Y2MnZrS6 in R3 (spins up-up-down) was studied in r2SCAN meta-GGA, where its net magnetization equals 0.17 Bohr magnetons per atom.
Within AM05, Ti5Si in Cmmm (at 5 GPa) is found to have a density of states within about 0.2 eV of the Fermi energy of 1.219 states/eV per atom.
Within DFT (PBEsol), layered LiCrO2 (spins alternating (10-11) planes) is found to have a maximum spin magnetic moment on a single atom of 2.233 μB and a ΔE vs. ferromagnetic start of -133.2 meV per Cr atom. When LiCrO2 (R-3m) is measured, the ordered moment is 2.68 μB (for Cr, neutron diffraction).
VBPO in P4/nmm was studied in DFT (PBEsol), where its formation energy from the elements equals -0.49 eV per atom.
Within DFT (PBEsol), Hf2SnO in Fdd2 is found to have an atomic volume of 17.8 Å³ per atom.
Within r2SCAN meta-GGA, rhombohedral BiAlO3 in R3c is found to have a B0 of 140 GPa.
Within r2SCAN meta-GGA, trirutile-type NiTa2O6 is found to have a formation energy from the elements of -2.72 eV per atom.
Within DFT-LDA, ScMn2 in Fd-3m (on the lattice of ScOs2) is found to have a net magnetization of 0.16 Bohr magnetons per atom.
Ta3W2CN4 in P3m1 was studied in PET-OMat-S (machine-learned potential), where its B0 equals 345 GPa.
CdGa2S2Se2 in P1 (on the lattice of MnGa2S2Se2) was studied in LC-ωPBE, where its B0 equals 51 GPa.
CuAlTe2 in Ama2 was studied in HSE06 hybrid DFT, where its energy relative to the ordered I-42d structure equals 42.72 meV per atom.
W6Mo3Cr3C7N5 in P1 (-0.5% biaxial strain in the (001) plane) was studied in r2SCAN meta-GGA, where its atomic volume equals 9.7 Å³ per atom.
Within SevenNet-l3i5 (machine-learned potential), Sc5AgS8 in F-43m (-0.5% biaxial strain in the (111) plane) is found to have an atomic volume of 22.2 Å³ per atom.
C36H22Br3N10 in P-1 was studied in MACE-MPA-0+D3(BJ) (machine-learned potential) (remark: without LO-TO splitting), where its maximum zone-center phonon frequency (no LO-TO splitting) equals 3172 cm-1.
Within vdW-DF-cx, AgIn8Bi2 in C2/m is found to have a density of states within about 0.4 eV of the Fermi energy of 0.436 states/eV per atom.
Within DFT (PBEsol), EuMgAl3 in I-4m2 is found to have a lowest ω_opt(Γ) (< 0 if imaginary) of 99.57 cm-1.
Within HSE06+D3, beta-TeO2 in Pbca is found to have a calculated energy band gap of 3.45 eV. As measured, it has an optical gap of 3.7 eV (optical absorption).
Within SOGGA, Ba2RuFeO6 in I4/mmm (remark: doubtful: the result may owe much to the strain of another method's geometry) is found to have a net magnetization of 0.66 Bohr magnetons per atom.
Within DFT (PBEsol), K2Ca2SbBi in P4mm is found to have a static dielectric constant of 13.7.
Zn3Al2Se6 in R3 was studied in evGW@r2SCAN, where its calculated energy band gap equals 3.52 eV.
Within rVV10, IrPtSi2 in Pmc21 is found to have a calculated energy band gap of 0.00 eV.
Within DFT (PBEsol), CsBiSSe in R3m (-1.6% biaxial strain in the (0001) plane) is found to have an atomic volume of 30.7 Å³ per atom.
MgCd3SeTe3 in P3m1 was studied in SCAN, where its formation energy from the elements equals -0.65 eV per atom.
Cs2RbCoO6 in Fm-3m was studied in r2SCAN+SOC, where its maximum spin magnetic moment on a single atom equals 1.592 μB and its magnitude of the largest atomic orbital magnetic moment equals 0.011 μB.
Within MACE-MPA-0+D3(BJ) (machine-learned potential), CH3SiNO in Pnma (at 4 GPa) is found to have an atomic volume of 10.8 Å³ per atom.
Y3AlTe6 in R-3 was studied in r2SCAN meta-GGA, where its atomic volume equals 32.8 Å³ per atom.
Lu6MnAs2 in P-62m was studied in PET-OMat-S (machine-learned potential), where its atomic volume equals 23.2 Å³ per atom.
Within PBEsol+DMFT, NbPt2Se3Te3 in Cm is found to have a maximum long-time d-shell magnetic moment in the paramagnetic phase of 0.235 μB, a largest instantaneous d-shell magnetic moment of 1.750 μB and a mass enhancement factor of 1.070.
Within r2SCAN meta-GGA, HfNbF6 in I4/mmm is found to have a cell parameter a of 5.854 Å, a c-axis length of 8.285 Å, a crystallographic density Dx of 4.509 g/cc and an avg. NN distance rNN of 2.026 Å.
Sc2CdGa2 in P4/mbm was studied in DFT-LDA, where its calculated energy band gap equals 0.00 eV.
Within HSE06 hybrid DFT, Y2Ag2Ga3 in C2/m is found to have an atomic volume of 20.4 Å³ per atom.
Sr4Cd5La in P4/mmm was studied in r2SCAN meta-GGA, where its crystallographic density Dx equals 5.393 g/cc, its avg. NN distance rNN equals 3.459 Å, its cell parameter a equals 4.008 Å, its c-axis length equals 20.16 Å and its mean first-shell distance at the Cd site equals 3.595 Å.